MgTl₂SiSe₄ (I4̄2m), (100) surface, 11.9-Å-thick slab by AM05 → surface formation energy 0.2 J/m²
Mn₈Si (I4/mmm) by r2SCAN → mean atomic volume 11 Å3/atom
TiRu₂Si (Fm3̄m), (110) surface, 14.7-Å-thick slab by HSE06 → calculated energy gap 0.0 eV; vs expt.: bulk TiRu2Si (Fm-3m): band gap 0.24 eV (polycrystal)
aluminum niobate (AlNbO₄) (P2₁2₁2), (010) surface, 4.9-Å-thick slab by HSEsol → E_vac − E_VBM 7.7 eV
tantalum pentoxide (Ta₂O₅) (C2/m) by r2SCAN (remark: doubtful: it relaxed to a cell whose proportions differ from the given one's by over 8%) → E_f -3.0 eV atom⁻¹; vs expt.: Ta2O5 (phase not stated): formation enthalpy -486 kcal/mol (298 K)
Nb₂RhAl₃ (P6₃/mmc) by r2SCAN → elastic stiffness c44 107.4 GPa, ν (Hill average) 0.256, v_L (polycrystal) 6.850 km s⁻¹, v_t (polycrystal) 3.924 km s⁻¹, Θ_D (elastic) 521.5 K
perovskite potassium vanadium trifluoride (Pm3̄m), Sr substitutional on K (Sr(K)), 1 out of 8 by TM (remark: not the ground state; doubtful: the moment doesn't fit the electron count, so bands are partly filled on this k-mesh) → net spin magnetisation per cell 24.48 Bohr magnetons, maximum site-projected spin moment 2.673 Bohr magnetons
PtSn₂Nb₂S₁₀ (Cm), freestanding sheet, 2 ML by r2SCAN+D3(BJ) → mean nearest-neighbor separation 2.426 Å, thickness between the outermost atoms 8.922 Å, average layer-to-layer distance 5.728 Å
MnAuCuAl (F4̄3m), (110) surface, 4.3-Å-thick slab by PBEsol (remark: doubtful) → degree of spin polarisation around E_F -14.50 %
SrTiN₂, film, in (100) orientation,, thickness ≈ 10 Å, Ge substituted for the outermost Ti by r2SCAN → E_vac − E_VBM 4.0 eV
LaCuS₂ (Pnma), (100) surface, 7.2-Å-thick slab by vdW-DF-C09 → electron affinity (EA) 3.1 eV
Ta₄Re₃Ir (Pmmm) by PBEsol → E_f -0.4 eV atom⁻¹
Cs₂NaTiF₆ (Fm3̄m), (110) surface, 6.2-Å-thick slab by HISS → magnetization M 0.1 μB per atom
In₃P₂As (Cc) by PBEsol → VRH shear modulus G 30.42 GPa, Young's modulus (Voigt–Reuss–Hill average) 78.71 GPa, ν (Hill average) 0.294, calculated Vickers hardness (empirical relation) 4.593 GPa, v_L (polycrystal) 4.529 km s⁻¹
Ag₅Cu (P3̄m1), (112̄0) surface, 8.5-Å-thick slab by HSE12s → calculated energy gap 0.0 eV
D022 VNi₃ by r2SCAN → calculated energy gap 0.0 eV
Cd₃ZnS₂Te₂ (P3m1) by N12-SX → calculated energy gap 1.0 eV
Au₂CuSn₃ (P6₃22), (112̄0) surface, 11.1-Å-thick slab by PBEsol → vacuum work function 4.4 eV
NbMo₁₁Al₄ (I4̄2m), neutral Nb on the Mo site (Nb(Mo)) (site 1 of 3), 32-atom supercell, referenced to the pure elements by MACE-MPA-0 (machine-learned potential) → E_f 0.0 eV
K₅AuCl₄ (C2/m) by optPBE-vdW → calculated minimum direct band gap 3.510 eV
CsMgTlTe₂ (C2/m), (010) surface, 4.7-Å-thick slab by PET-MAD-S 1.6+D3(BJ) (machine-learned potential) → surface formation energy 0.3 J/m²
Ag₂PbMnCl₆ (R3̄) by HSE06 → magnetization M 0.5 μB per atom
Co₂PdNi₂ (I4/mmm), (110) surface, 5.4-Å-thick slab by r2SCAN → D(E) averaged from about 0.2 eV below to about 0.2 eV above E_F 1.069 states/eV per atom, degree of spin polarisation around E_F -74.59 %, maximum site-projected spin moment 2.219 Bohr magnetons
Sr₂Ga₃ (Cmcm), (001) surface, 4.3-Å-thick slab by PBEsol → vacuum work function 2.7 eV
Sb4O5Cl2 (P21/c), Te substituting for Cl, 1 in 8 by HSE06 → substitution energy 2.8 eV
Hf4IrPd (P4/mcc), Pt substituting for Pd, 1 in 4 by r2SCAN → D(E) averaged from about 0.4 eV below to about 0.4 eV above E_F 1.018 states/eV per atom
Mo₂Se₃Te (P6̄m2), Cl substitutional on Te (Cl(Te)), 1 out of 6 by rev-vdW-DF2 → substitution energy -0.4 eV
VF3 (Pm-3m), neutral F interstitial, 32-atom cell by r2SCAN → greatest distance moved by any host atom 0.108 Å
HgGa₂Po₄ (I4̄), Si substitutional on Ga (Si(Ga)) (site 1 of 2), 1 out of 10 by r2SCAN → cell parameter a 6.417 Å, unit-cell edge length c 12.16 Å, average nearest-neighbor distance at the 4-coordinate dopant site 2.689 Å, relative change in mean atomic volume 0.552 %
La₃Pt₄Ge₂ (C2/m) by PBEsol → cell parameter a 11.13 Å, length of lattice vector b 4.322 Å, unit-cell edge length c 8.623 Å, theoretical density 11.22 g/cm3, mean nearest-neighbor separation 2.680 Å, interaxial angle β in the conventional cell 106.8 degrees
LaCuZr₂N₄ (P2₁/m), Pb substitutional on Cu (Pb(Cu)), 1 out of 4 by vdW-DF2 (remark: doubtful: it includes the strain energy of another functional's geometry) → substitution energy 3.2 eV
WVO₄ (I4₁md) by PBEsol → D(E) averaged from about 0.4 eV below to about 0.4 eV above E_F 0.400 states/eV per atom